First-principles data

- Pb2Sb3O9Br (P-3), (0001) surface plane: DD-RSH-CAM, as a correction to r2SCAN+rVV10 ionisation energy (DD-RSH-CAM) 8.16 eV, electron affinity (EA) from the DD-RSH-CAM hybrid functional 4.30 eV
- ilmenite-type calcium stannate, (0001) surface plane: DD-RSH-CAM, as a correction to r2SCAN ionisation energy (DD-RSH-CAM) 6.12 eV, electron affinity (EA) from the DD-RSH-CAM hybrid functional -0.20 eV; vs experiment: CaSnO3 (Pnma): ionisation energy 8.207 eV (film, 17 nm, in situ UPS)
- Cs2BeI4 (P2_1/m), (10-1) surface plane: DD-RSH-CAM, as a correction to r2SCAN+rVV10 (remark: edges about 0.8 eV deeper on a face of like energy) ionisation energy (DD-RSH-CAM) 6.52 eV, electron affinity (EA) from the DD-RSH-CAM hybrid functional 0.14 eV
- Na6Nb5SbF36 (P1), (001) surface plane: DD-RSH-CAM, as a correction to r2SCAN+rVV10 (remark: from the mean of two unlike faces) ionisation energy (DD-RSH-CAM) 15.66 eV, electron affinity (EA) from the DD-RSH-CAM hybrid functional 3.57 eV
- Ac2GaN3 (C2/c), (010) surface plane: DD-RSH-CAM, as a correction to r2SCAN+rVV10 (remark: about 1.3 eV more on a face of like energy) ionisation energy (DD-RSH-CAM) 2.64 eV, electron affinity (EA) from the DD-RSH-CAM hybrid functional -0.25 eV
- GaGeH3CO3 (R-3), (0001) surface: DD-RSH-CAM, as a correction to r2SCAN+rVV10 ionisation energy (DD-RSH-CAM) 8.58 eV, electron affinity (EA) from the DD-RSH-CAM hybrid functional 0.57 eV
- barium zincate (P3_121), (01-12) surface plane: DD-RSH-CAM, as a correction to r2SCAN ionisation energy (DD-RSH-CAM) 6.85 eV, electron affinity (EA) from the DD-RSH-CAM hybrid functional 1.41 eV
- Y2MgGeO6 (P2_1/c), (010) surface plane: DD-RSH-CAM, as a correction to r2SCAN ionisation energy (DD-RSH-CAM) 8.63 eV, electron affinity (EA) from the DD-RSH-CAM hybrid functional 0.57 eV